Calculated properties

Measurements on undoped Bi2Se3 (tetradymite, R-3m) find a band gap of 0.27 eV (298 K). When a Sb_Bi center in Bi2Se3 in R-3c (substitution level 1/12) is calculated with DFT (PBEsol), the calculated widest band gap in the vicinity of the Fermi level is 0.457 eV and the calculated gap between the highest occupied and lowest unoccupied levels is 0.457 eV.
In the lab, undoped Lu2Si2O7 (C2/m) shows an optical gap of 7.15 eV (10 K, exciton peak in synchrotron VUV luminescence excitation). We ran HSE06 hybrid DFT on Bi substituting for Si in Lu2Si2O7 in C2/m (1 in 8) and found that its calculated widest band gap in the vicinity of the Fermi level is 2.979 eV, its calculated gap between the highest occupied and lowest unoccupied levels is 1.901 eV, its total spin moment ms of the cell is 1 μ_B and its maximum local spin moment is 0.366 μ_B.
Measurements on AlF3 (R-3c) find a band gap of 11.0 eV (approximate value). When ReO3-type AlF3 is calculated with HSE06 hybrid DFT, the calculated widest band gap in the vicinity of the Fermi level is 10.09 eV and the calculated gap between the highest occupied and lowest unoccupied levels is 10.09 eV.
When an As_N center (site 2 of 2) in LiCaGaN2 in P2_1/c (substitution level 1/16) is calculated with DD-RSH-CAM, the calculated widest band gap in the vicinity of the Fermi level is 3.453 eV and the calculated gap between the highest occupied and lowest unoccupied levels is 3.453 eV.
When TiSn2O6 in P4_2/mnm is calculated with r2SCANh, the calculated widest band gap in the vicinity of the Fermi level is 3.214 eV and the calculated gap between the highest occupied and lowest unoccupied levels is 3.214 eV.
We ran r2SCAN meta-GGA on Be substituting for Al (next to 1 As and 3 P) in In2Al3P2As3 in Cm (1 in 15) and found that its calculated widest band gap in the vicinity of the Fermi level is 1.653 eV and its calculated gap between the highest occupied and lowest unoccupied levels is 0.000 eV.
We ran DD-r2SCANH on YScIn2N4 in C2/m and found that its calculated widest band gap in the vicinity of the Fermi level is 2.279 eV and its calculated gap between the highest occupied and lowest unoccupied levels is 2.279 eV.
We ran sX-LDA on Y3Sc3In2N8 in R-3m and found that its calculated widest band gap in the vicinity of the Fermi level is 1.254 eV and its calculated gap between the highest occupied and lowest unoccupied levels is 1.254 eV.
Experiment gives undoped GdNbO4 (monoclinic fergusonite, C2/c) a band gap of 4.93 eV (powder, UV-vis diffuse reflectance). We ran DD-RSH-CAM on a C_O center (3-fold site) in M-GdNbO4 (substitution level 1/16) (remark: doubtful: a label or description may not fit the structure that was computed) and found that its calculated widest band gap in the vicinity of the Fermi level is 3.033 eV and its calculated gap between the highest occupied and lowest unoccupied levels is 3.033 eV.
When Zn5Se4Te in Cm is calculated with DFT (PBEsol), the calculated widest band gap in the vicinity of the Fermi level is 0.881 eV and the calculated gap between the highest occupied and lowest unoccupied levels is 0.881 eV.
When a neutral Te_i center in CdGeTeO6 in P312 (27-site supercell) is calculated with r2SCAN0, the calculated widest band gap in the vicinity of the Fermi level is 4.046 eV and the calculated gap between the highest occupied and lowest unoccupied levels is 4.046 eV.
When a Nb_Pt center in Ba4PtO6 in R-3c (substitution level 1/4) is calculated with DD-r2SCANH (remark: doubtful: the run may have ended in a false, metastable or unconverged electronic or spin state), the calculated widest band gap in the vicinity of the Fermi level is 3.286 eV and the calculated gap between the highest occupied and lowest unoccupied levels is 0.000 eV.
When a Hf_Zr center in half-Heusler ZrPdGe in F-43m (substitution level 1/8) is calculated with WC, the calculated widest band gap in the vicinity of the Fermi level is 0.644 eV and the calculated gap between the highest occupied and lowest unoccupied levels is 0.644 eV.
We ran r2SCAN meta-GGA on S substituting for O (site 1 of 2) in CaZn2TeO6 in R3 (1 in 24) (remark: doubtful: the cell isn't fully relaxed) and found that its calculated widest band gap in the vicinity of the Fermi level is 2.328 eV and its calculated gap between the highest occupied and lowest unoccupied levels is 2.328 eV.
We ran r2SCAN meta-GGA on an As_Te center in KTlTe2 in I4/mcm (substitution level 1/16) and found that its calculated widest band gap in the vicinity of the Fermi level is 0.343 eV and its calculated gap between the highest occupied and lowest unoccupied levels is 0.343 eV.
We ran HISS on a Cu_Cd center (site 3 of 3) in MgCd5S6 in R3 (substitution level 1/20) (remark: doubtful) and found that its calculated widest band gap in the vicinity of the Fermi level is 1.689 eV.
When a neutral v_P center (site 8 of 8) in In3GaAl4P8 in P3m1 (48-site supercell) is calculated with DSH, the calculated widest band gap in the vicinity of the Fermi level is 0.800 eV, the calculated gap between the highest occupied and lowest unoccupied levels is 0.000 eV, the total spin moment ms of the cell is 1 μ_B and the maximum local spin moment is 0.076 μ_B.
We ran HSE06 hybrid DFT on In3GaAl3N7 in R3m and found that its calculated widest band gap in the vicinity of the Fermi level is 1.611 eV and its calculated gap between the highest occupied and lowest unoccupied levels is 1.611 eV.
When a Sb_Ge center in SnGeO3 in P2_1/c (substitution level 1/8) is calculated with rev-vdW-DF2, the calculated widest band gap in the vicinity of the Fermi level is 0.935 eV and the calculated gap between the highest occupied and lowest unoccupied levels is 0.000 eV.
We ran HSE06 hybrid DFT on RbZn4P3 in R-3m and found that its calculated widest band gap in the vicinity of the Fermi level is 1.166 eV and its calculated gap between the highest occupied and lowest unoccupied levels is 1.166 eV.
We ran HSE06 hybrid DFT on a Pb_Sn center in SnTi3O7 in P2_1/m (substitution level 1/4) and found that its calculated widest band gap in the vicinity of the Fermi level is 2.621 eV and its calculated gap between the highest occupied and lowest unoccupied levels is 2.621 eV.
We ran SCAN+rVV10 on a Br_F center (site 2 of 2) in Sr2ZnTe2F2 in P-4m2 (substitution level 1/8) and found that its calculated widest band gap in the vicinity of the Fermi level is 2.008 eV and its calculated gap between the highest occupied and lowest unoccupied levels is 2.008 eV.
When a neutral Zn-on-Cd antisite (site 3 of 3) in Cd3ZnSe2Te2 in Pmm2 (32-atom cell) is calculated with r2SCAN meta-GGA, the calculated widest band gap in the vicinity of the Fermi level is 0.946 eV and the calculated gap between the highest occupied and lowest unoccupied levels is 0.946 eV.
When YSc3In2N6 in C2 is calculated with HSE06 hybrid DFT, the calculated widest band gap in the vicinity of the Fermi level is 2.601 eV and the calculated gap between the highest occupied and lowest unoccupied levels is 2.601 eV.